Calculations on Ge on Be's site in wurtzite BeO in P63mc (neutral, 1e20 defects/cm³, averaged over directions) with HSE06 (partly with r²SCAN force constants) + T-matrix and Boltzmann transport (remark: the same calculation in r2SCAN missed its lab check) yield a phonon thermal conductivity at 300 K with mean free paths limited to 20 nm by boundary scattering of 41.0 W/(m·K), a phonon thermal conductivity at 300 K with mean free paths limited to 100 nm by boundary scattering of 79.0 W/(m·K) and a phonon thermal conductivity at 300 K with mean free paths limited to 1000 nm by boundary scattering of 108 W/(m·K).

Calculations on a tin-on-silicon substitution in 4H-silicon carbide in P6_3mc (4H, Si h-site, charge state 0, defect density 1e20 cm-3, isotropic average) with HSE06 (partly with r²SCAN force constants) + T-matrix and Boltzmann transport (remark: the same calculation in r2SCAN missed its lab check; from a small supercell, whose images affect the defect strongly) yield a phonon thermal conductivity at 300 K with mean free paths limited to 20 nm by boundary scattering of 26.5 W/(m·K), a phonon thermal conductivity at 300 K with mean free paths limited to 100 nm by boundary scattering of 56.8 W/(m·K) and a phonon thermal conductivity at 300 K with mean free paths limited to 1000 nm by boundary scattering of 91.8 W/(m·K).

With r²SCAN + T-matrix and Boltzmann transport, we obtain for a copper interstitial defect in corundum (alumina) (+1 charge state, 1 × 10²⁰ defects per cm³, excluding scattering by free carriers, isotropic average) (remark: this method missed its lab check on dopants that give free carriers; the defect's scattering is probably a little low; rough, as an atom is too loosely held to be harmonic) a lattice thermal conductivity κL at 300 K with the defect modeled as a massless force-constant perturbation of 30.6 W/(m·K).

With PBEsol (partly with r²SCAN force constants) + T-matrix and Boltzmann transport, we obtain for Ti on In's site in zinc-blende InP in F-43m (charge +1, no free-carrier scattering, 1e20 defects/cm³) (remark: the same calculation in r2SCAN missed its lab check on dopants that give free carriers) a κ_lat at 300 K with the defects modeled as pure mass disorder of 33.2 W/(m·K).

With PBEsol (partly with r²SCAN force constants) + T-matrix and Boltzmann transport, we obtain for a zinc-on-boron substitution in c-boron nitride (charge state +1, 2 unpaired electrons, free-carrier scattering neglected, defect concentration 1 × 10²⁰ cm⁻³) (remark: the same calculation in r2SCAN missed its lab check on dopants that give free carriers; leaves out scattering by the defect's spin or reorientation; rough, as its spin state depends on the k-points) a κ_lat at 300 K with the defects modeled as pure mass disorder of 373 W/(m·K).

With PBEsol (partly with r²SCAN force constants) + T-matrix and Boltzmann transport, we obtain for a calcium-on-gallium substitution in gallium arsenide (charge -1, defect conc. 1E20 cm-3, w/o free-carrier scattering) (remark: the same calculation in r2SCAN missed its lab check on dopants that give free carriers; the defect's scattering is probably a little low; from a small supercell, whose images affect the defect strongly) a phonon thermal conductivity at 300 K with mean free paths limited to 20 nm by boundary scattering of 4.72 W/(m·K), a phonon thermal conductivity at 300 K with mean free paths limited to 100 nm by boundary scattering of 8.38 W/(m·K) and a phonon thermal conductivity at 300 K with mean free paths limited to 1000 nm by boundary scattering of 12.4 W/(m·K).

Calculations on wurtzite InN in P63mc with HSE06 (partly with r²SCAN force constants) + Boltzmann transport (3- and 4-phonon and isotope scattering) (remark: only informally compared with measurements) yield an in-plane (⊥ c) lattice thermal conductivity at 300 K of 130 W/(m·K) and a lattice thermal conductivity along the c axis at 300 K of 137 W/(m·K). Experiment gives InN (P63mc) a thermal conductivity of 120 W/(m K) (295 K).

With PBEsol (partly with r²SCAN force constants) + T-matrix and Boltzmann transport, we obtain for a boron-on-aluminum substitution in aluminum antimonide (uncharged defects, concentration 1×10^20 cm^-3) (remark: the same calculation in r2SCAN missed its lab check) a phonon thermal conductivity at 300 K with mean free paths limited to 20 nm by boundary scattering of 3.83 W/(m·K), a phonon thermal conductivity at 300 K with mean free paths limited to 100 nm by boundary scattering of 7.94 W/(m·K) and a phonon thermal conductivity at 300 K with mean free paths limited to 1000 nm by boundary scattering of 16.1 W/(m·K).

With PBEsol (partly with r²SCAN force constants) + T-matrix and Boltzmann transport, we obtain for C on Al's site in zinc-blende AlAs in F-43m (charge -1, no free-carrier scattering, 1e20 defects/cm³) (remark: the same calculation in r2SCAN missed its lab check on dopants that give free carriers; from a small supercell, whose images affect the defect strongly) a κ_lat at 300 K with the defects modeled as pure mass disorder of 66.6 W/(m·K).

With r²SCAN + T-matrix and Boltzmann transport, we obtain for a silicon-on-arsenic substitution in cubic boron arsenide (charge -1, defect conc. 1E20 cm-3, w/o free-carrier scattering) (remark: this method missed its lab check on dopants that give free carriers) a phonon thermal conductivity at 300 K with mean free paths limited to 20 nm by boundary scattering of 20.4 W/(m·K), a phonon thermal conductivity at 300 K with mean free paths limited to 100 nm by boundary scattering of 63.1 W/(m·K) and a phonon thermal conductivity at 300 K with mean free paths limited to 1000 nm by boundary scattering of 158 W/(m·K).

With PBEsol (partly with r²SCAN force constants) + T-matrix and Boltzmann transport, we obtain for Sn on Zn's site in ZnInGaO4 in R3m (ordered model, charge +2, no free-carrier scattering, 1e20 defects/cm³) (remark: the same calculation in r2SCAN missed its lab check on dopants that give free carriers; the defect's scattering is probably a little low; the real, disordered material conducts heat much less well) an in-plane (⊥ c) lattice thermal conductivity at 300 K of 22.0 W/(m·K) and a lattice thermal conductivity along the c axis at 300 K of 17.0 W/(m·K).

Calculations on a chlorine-on-phosphorus substitution in zinc-blende aluminum phosphide (charge +2, defect conc. 1E20 cm-3, w/o free-carrier scattering) with r²SCAN + T-matrix and Boltzmann transport (remark: this method missed its lab check on dopants that give free carriers; the defect's scattering is probably a little low) yield a lattice thermal conductivity κL at 300 K including only the force-constant perturbation of the defect of 52.3 W/(m·K).

With r²SCAN + T-matrix and Boltzmann transport, we obtain for a tungsten-on-aluminum substitution in aluminum nitride (isotropic average, defect density 1e20 cm-3, +1 charge state, 2 unpaired spins, electron-phonon scattering not included) (remark: this method missed its lab check on dopants that give free carriers; leaves out scattering by the defect's spin or reorientation) a κ_lat at 300 K with the defects modeled as pure mass disorder of 122 W/(m·K).

With r²SCAN + T-matrix and Boltzmann transport, we obtain for a carbon-on-gallium substitution in gallium phosphide (charge +1, defect conc. 1E20 cm-3, w/o free-carrier scattering) (remark: this method missed its lab check on dopants that give free carriers; the defect's scattering is probably a little low) a phonon thermal conductivity at 300 K with mean free paths limited to 20 nm by boundary scattering of 6.38 W/(m·K), a phonon thermal conductivity at 300 K with mean free paths limited to 100 nm by boundary scattering of 14.7 W/(m·K) and a phonon thermal conductivity at 300 K with mean free paths limited to 1000 nm by boundary scattering of 33.2 W/(m·K).

With HSE06 (partly with r²SCAN force constants) + T-matrix and Boltzmann transport, we obtain for Gd on Si's site in diamond cubic Si in Fd-3m (charge +1, Gd relaxed off the site, no free-carrier scattering, 1e20 defects/cm³) (remark: the same calculation in r2SCAN missed its lab check on dopants that give free carriers; from a small supercell, whose images affect the defect strongly) a κ_lat at 300 K with the defects modeled as pure mass disorder of 68.4 W/(m·K) and a lattice thermal conductivity κL at 300 K including only the force-constant perturbation of the defect of 73.1 W/(m·K).

With PBEsol (partly with r²SCAN force constants) + T-matrix and Boltzmann transport, we obtain for an yttrium-on-gallium substitution in α-gallium oxide in R-3c (defect charge q = 0, orientation-averaged) (remark: the same calculation in r2SCAN missed its lab check) a 300 K lattice thermal conductivity at a defect density of 1E17 cm-3 of 15.2 W/(m·K), a lattice thermal conductivity (LTC) with 1 × 10^18 defects/cm^3 at T = 300 K of 15.2 W/(m·K), a phononic thermal conductivity at 300 K with 1 × 10¹⁹ defects per cubic centimetre of 15.0 W/(m·K), a phononic thermal conductivity at 300 K with 1 × 10²⁰ defects per cubic centimeter of 13.4 W/(m·K) and a kL (300 K, defect conc. 1e21 cm⁻³) of 8.95 W/(m·K).

With HSE06 (partly with r²SCAN force constants) + T-matrix and Boltzmann transport, we obtain for a phosphorus-on-oxygen substitution in zinc oxide (zero charge, 1 unpaired e⁻, directional avg.) (remark: the same calculation in r2SCAN missed its lab check; leaves out scattering by the defect's spin or reorientation; the change in the bonds probably reaches beyond the atoms calculated) a 300 K lattice thermal conductivity at a defect density of 1E17 cm-3 of 54.1 W/(m·K), a lattice thermal conductivity (LTC) with 1 × 10^18 defects/cm^3 at T = 300 K of 53.3 W/(m·K), a phononic thermal conductivity at 300 K with 1 × 10¹⁹ defects per cubic centimetre of 47.6 W/(m·K), a phononic thermal conductivity at 300 K with 1 × 10²⁰ defects per cubic centimeter of 29.4 W/(m·K) and a kL (300 K, defect conc. 1e21 cm⁻³) of 10.9 W/(m·K).

Calculations on a germanium-on-boron substitution in cubic boron phosphide (charge +1, defect conc. 1E20 cm-3, w/o free-carrier scattering) with PBEsol (partly with r²SCAN force constants) + T-matrix and Boltzmann transport (remark: the same calculation in r2SCAN missed its lab check on dopants that give free carriers; from a small supercell, whose images affect the defect strongly) yield a phonon thermal conductivity at 300 K with mean free paths limited to 20 nm by boundary scattering of 26.6 W/(m·K), a phonon thermal conductivity at 300 K with mean free paths limited to 100 nm by boundary scattering of 58.9 W/(m·K) and a phonon thermal conductivity at 300 K with mean free paths limited to 1000 nm by boundary scattering of 98.8 W/(m·K).

Calculations on a zirconium-on-indium substitution in bixbyite indium oxide (In position of site symmetry C2, defect charge +1, electron-phonon scattering not included) with PBEsol (partly with r²SCAN force constants) + T-matrix and Boltzmann transport (remark: the same calculation in r2SCAN missed its lab check on dopants that give free carriers; the defect's scattering is probably a little low) yield a 300 K lattice thermal conductivity at a defect density of 1E17 cm-3 of 12.8 W/(m·K), a lattice thermal conductivity (LTC) with 1 × 10^18 defects/cm^3 at T = 300 K of 12.8 W/(m·K), a phononic thermal conductivity at 300 K with 1 × 10¹⁹ defects per cubic centimetre of 12.8 W/(m·K), a phononic thermal conductivity at 300 K with 1 × 10²⁰ defects per cubic centimeter of 12.5 W/(m·K) and a kL (300 K, defect conc. 1e21 cm⁻³) of 10.7 W/(m·K).

Calculations on Ca on C's site in C in Fd-3m (charge -2, no free-carrier scattering) with r²SCAN + T-matrix and Boltzmann transport (remark: this method missed its lab check on dopants that give free carriers; rough, as it's largely extrapolated to long waves) yield a kL (300 K, defect conc. 1e21 cm⁻³) of 103 W/(m·K).

With r²SCAN + T-matrix and Boltzmann transport, we obtain for an antimony-on-silicon substitution in zinc-blende GeSi in F-43m (ordered structure, +1 charge state, defect concentration 1×10²⁰ cm⁻³, electron-phonon scattering neglected) (remark: this method missed its lab check on dopants that give free carriers; the real, disordered material conducts heat much less well) a phonon thermal conductivity at 300 K with mean free paths limited to 20 nm by boundary scattering of 8.41 W/(m·K), a phonon thermal conductivity at 300 K with mean free paths limited to 100 nm by boundary scattering of 17.9 W/(m·K) and a phonon thermal conductivity at 300 K with mean free paths limited to 1000 nm by boundary scattering of 31.4 W/(m·K).

With PBEsol (partly with r²SCAN force constants) + T-matrix and Boltzmann transport, we obtain for substitutional carbon in germanium (uncharged defects, concentration 1×10^20 cm^-3) (remark: the same calculation in r2SCAN missed its lab check; the host's gap nearly or wholly closes in this functional; sensitive to a small gap between the defect's levels) a κ_lat at 300 K with the defects modeled as pure mass disorder of 44.0 W/(m·K) and a lattice thermal conductivity κL at 300 K including only the force-constant perturbation of the defect of 42.3 W/(m·K).

Calculations on a germanium-on-tin substitution in rutile tin dioxide in P4_2/mnm (uncharged defects, concentration 1×10^20 cm^-3) with r²SCAN + T-matrix and Boltzmann transport (remark: this method missed its lab check) yield an in-plane (⊥ c) lattice thermal conductivity at 300 K of 37.1 W/(m·K) and a lattice thermal conductivity along the c axis at 300 K of 53.7 W/(m·K).

Calculations on a titanium-on-indium substitution in indium arsenide (charge +1, defect conc. 1E20 cm-3, w/o free-carrier scattering) with r²SCAN + T-matrix and Boltzmann transport (remark: this method missed its lab check on dopants that give free carriers; the defect's scattering is probably a little low; the host's gap nearly or wholly closes in this functional) yield a phonon thermal conductivity at 300 K with mean free paths limited to 20 nm by boundary scattering of 2.81 W/(m·K), a phonon thermal conductivity at 300 K with mean free paths limited to 100 nm by boundary scattering of 5.67 W/(m·K) and a phonon thermal conductivity at 300 K with mean free paths limited to 1000 nm by boundary scattering of 10.6 W/(m·K).